DFT results

| Compound | Space group | observed | Functional | Atomic volume [Å^3/atom] |
|---|---|---|---|---|
| Ag4Zn5Ga2 | C2/m | - | r²SCAN | 16.3 |
| ordered Mg0.5Zn0.5Ag | I-4m2 | Mg0.5Zn0.5Ag (Fm-3m): volume 16.78 Å³/atom (diffraction) | r²SCAN | 16.6 |
| LaAu2Zn2 | I4/mmm | - | r²SCAN | 20.9 |
| RaThAs2 | R-3m | - | r²SCAN+rVV10 | 32.9 |
| Ca3Pd2Sb4 | C2/m | - | r²SCAN+rVV10 | 24.9 |
| NaCuNpTe3 | Cmcm | - | r²SCAN+rVV10 | 28.9 |
| IrAsSe | Pbca | - | r²SCAN | 18.1 |
| EuCd2Sb2 | P-3m1 | - | r²SCAN+rVV10 | 29.3 |
| CaNiAl3 | Pnma | - | r²SCAN | 17.8 |
| La2NiPdN | P4/mmm | - | r²SCAN | 19.8 |
| C6H16Br6N4O4Re | P-1 | volume 13.01 Å³/atom (120 K, diffraction) | r²SCAN+rVV10 | 12.6 |
| SrY2S4 | Cmcm | - | r²SCAN+rVV10 | 24.5 |
| ordered Hf2.5Ti2.5Si3 | Amm2 | - | r²SCAN | 16.7 |
| SrSc2Zn9 | R-3m | - | r²SCAN | 17.3 |
| ScZr2Bi | Cmcm | - | r²SCAN | 24.4 |
| Ba2Mg3Cu2 | C2/m | - | r²SCAN | 27.8 |
| AgC3O2N4H3 | P-1 | volume 10.69 Å³/atom (293 K, diffraction) | r²SCAN+rVV10 | 10.2 |
| TlHgScF6 | P312 | - | r²SCAN | 18.7 |
| SrSc4Mg5 | P4/mmm | - | r²SCAN | 25.6 |
| Er2Co12P7 | P-6 | - | r²SCAN | 11.7 |
| Cs4PuO5 | I4 | - | r²SCAN+rVV10 | 23.4 |
| V3NiAl | P2_1/m | - | r²SCAN | 13.0 |
| Nd2B8O15 | P2/c | - | r²SCAN | 8.5 |
| LaAtBr | Cmcm | - | r²SCAN+rVV10 | 35.5 |